Within PBEsol, SnIrFeMn in Pmmm is found to have a bulk modulus B_0 of 171 GPa.

Within r²SCAN, Sr3STe2 in P-3m1 is found to have an elastic stiffness coefficient c13 of 26.76 GPa, an elastic stiffness coefficient c33 of 65.09 GPa, an elastic stiffness coefficient c44 of 32.80 GPa, a Poisson's ratio from the Hill-averaged bulk and shear moduli of 0.235, a longitudinal sound speed in the polycrystalline material of 4.053 km s⁻¹ and an isotropic aggregate V_S of 2.384 km s⁻¹.

GeSi3 in P3m1 (external pressure of 2 GPa) was studied in r²SCAN, where its lowest Γ-point phonon frequency excluding acoustic modes (imaginary reported as negative) equals 91.25 1/cm, its orientation-averaged phonon thermal conductivity at 300 K equals 82.91 W m-1 K-1, its κ_L perpendicular to c at 300 K equals 93.29 W m-1 K-1 and its mean κ_lat of the monoisotopic crystal at T = 300 K equals 94.59 W m-1 K-1. When Si0.75Ge0.25 (alloy, amorphous) is measured, the thermal conductivity is 0.76 W/(m K) (298 K, cross-plane, sputtered film) and the thermal conductivity is 0.76 W/(m K) (film, differential 3-omega).

phi-AgIn2 in I4/mcm (at 0.5 GPa) was studied in PET-MAD-S 1.6 (machine-learned potential), where its lowest Γ-point phonon frequency excluding acoustic modes (imaginary reported as negative) equals 39.95 1/cm.

Ni3Si in I4/mmm (on the lattice of Ni3Ge) was studied in PBEsol, where its density of states within about 0.2 eV of the Fermi energy equals 0.711 states/eV per atom, its mean carrier speed at the Fermi energy equals 3.337 10⁵ m/s, its max. atomic spin moment m_s equals 0.000 Bohr magnetons, its direction-averaged ω_p equals 5.055 eV, its in-plane Drude plasma frequency equals 4.194 eV and its Drude ħω_p (c-axis component) equals 6.440 eV.

Within vdW-DF2, Al3NP2 in Imm2 is found to have an average volume per atom of 17.4 Å3/atom.

Al6AsSb5 in P3m1 was studied in PET-OMAD-S (machine-learned potential), where its elastic stiffness coefficient c44 equals 26.83 GPa, its Poisson's ratio from the Hill-averaged bulk and shear moduli equals 0.262, its Vickers hardness (empirical model) equals 4.530 GPa, its longitudinal sound speed in the polycrystalline material equals 4.723 km s⁻¹, its isotropic aggregate V_S equals 2.682 km s⁻¹ and its Debye temperature from elastic constants equals 292.2 K.

BeHg6S2Se5 in R3m was studied in MACE-MPA-0+D3(BJ) (machine-learned potential), where its average volume per atom equals 26.6 Å3/atom.

Cr5Pt in Cmmm was studied in PET-OMat-S (machine-learned potential), where its lowest Γ-point phonon frequency excluding acoustic modes (imaginary reported as negative) equals 59.09 1/cm.

Within r²SCAN, TiBi2O5 in Cmc21 is found to have an average volume per atom of 15.5 Å3/atom.

RuW2Ta2 in I4/mmm was studied in PBEsol (remark: without LO-TO splitting), where its ω_max(Γ) equals 204 1/cm.

W5Ta3 in Cmmm was studied in r²SCAN, where its average volume per atom equals 16.5 Å3/atom.

Rh2LaCa in Fm-3m was studied in r2SCAN+rVV10, where its formation energy equals -0.51 eV atom⁻¹.

Sn in Pbam was studied in r²SCAN, where its average volume per atom equals 36.8 Å3/atom. When Sn (I41/amd) is measured, the volume is 27.05 Å³/atom (diffraction).

SnCa3F2 in Cmcm ((001) plane strained biaxially by +1.6%) was studied in r²SCAN, where its low-frequency dielectric constant equals 22.1.

Within r²SCAN, AlIn5N6 in Pmm2 is found to have a formation energy of -0.30 eV atom⁻¹.

Ca2LaAl9 in R-3m was studied in SCAN, where its density of states within about 0.4 eV of the Fermi energy equals 0.429 states/eV per atom.

Mo2TaSi2C5 in P3m1 was studied in HSE06 (remark: without LO-TO splitting), where its ω_max(Γ) equals 827 1/cm.

manganese trifluoride (MnF3) in Pm-3m was studied in r2SCAN+rVV10, where its net magnetic moment μ equals 1.00 μ_B/atom.

Within MACE-MPA-0 (machine-learned potential), InRh2Fe in P4/mmm is found to have a formation energy of -0.24 eV atom⁻¹.

InAg5 in R32 was studied in PBEsol, where its average volume per atom equals 17.3 Å3/atom.

Pt4S2SeOTe4 in Cm was studied in PBEsol (remark: doubtful: it includes the strain energy of another functional's geometry), where its ΔE_mix vs. P3m1 Pt2SSeTe2 and P3m1 Pt2SOTe2 equals 22.62 meV atom⁻¹.

Ni8CrV in P4/m ((001) plane strained biaxially by -1.2%) was studied in r²SCAN, where its calculated bandgap equals 0.00 eV.

TlAlP2 in I-42d was studied in HSE06, where its calculated direct band gap equals 1.727 eV.

wurtzite aluminum nitride ((10-10) plane strained biaxially by -3.6%) was studied in r²SCAN (remark: without LO-TO splitting), where its ω_max(Γ) equals 786 1/cm. When AlN (F-43m) is measured, the highest zone-centre phonon is 646 cm⁻¹ (film, infrared spectroscopic ellipsometry).

KSbS in P21/m was studied in r²SCAN, where its mean bond length between the K site and its 4 nearest neighbours equals 3.152 angstrom.

Within PBEsol, rock-salt sodium bromide (-1% uniaxial strain parallel to [110]) is found to have a harmonic average of the effective mass of holes over crystal directions of 0.944 m0, an E(ε) − E(0) of 0.353 meV atom⁻¹ and a σ_uniaxial (tensile > 0) of -0.271 GPa.

dinickel germanide (Ni2Ge) in P63/mmc ((0001) plane strained biaxially by -1%) was studied in PBEsol, where its density of states within about 0.2 eV of the Fermi energy equals 0.600 states/eV per atom, its E(ε) − E(0) equals 3.414 meV atom⁻¹ and its ⟨σ_∥⟩ (tension positive) equals -4.747 GPa.

Within r²SCAN, KCsBr2 in Fm-3m is found to have a formation energy of -2.04 eV atom⁻¹.

PbSrSO6 in P312 was studied in PBEsol (remark: without LO-TO splitting), where its ω_max(Γ) equals 700 1/cm.

Within r²SCAN, NiFeTi4 in P4/mmm is found to have a formation energy of -0.19 eV atom⁻¹.

Within vdW-DF-C09, 2H-barium nickelate in P63/mmc ((10-10) plane strained biaxially by +1.5%) is found to have a calculated direct band gap of 1.069 eV.